First-principles data

compound, space group, theory, result, measured
tetragonal zinc(II) fluoride, -, MS2, a-axis length 4.700 Å; cell parameter along the c axis 3.120 Å, "a = 4.703, c = 3.133 Å (tetragonal)"
Ba3Dy2P4S16, Pbcn, vdW-DF3-opt2, a-axis length 18.984 Å; unit-cell edge length b 10.202 Å; cell parameter along the c axis 12.556 Å, "a = 19.112, b = 10.265, c = 12.602 Å (293 K, diffraction, on the paper's own axes)"
orthorhombic potassium cyanide, #59, revPBE, a-axis length 4.383 Å; unit-cell edge length b 6.464 Å; cell parameter along the c axis 5.433 Å, "a = 4.187 Å (45 K, time-of-flight neutron powder diffraction, on the paper's own axes)"
RbCuZrS3, Cmcm, DFT-r2SCAN, a-axis length 3.771 Å; unit-cell edge length b 14.789 Å; cell parameter along the c axis 9.831 Å, "a = 3.76 Å (single crystal, 293 K, single-crystal X-ray diffraction, on the paper's own axes)"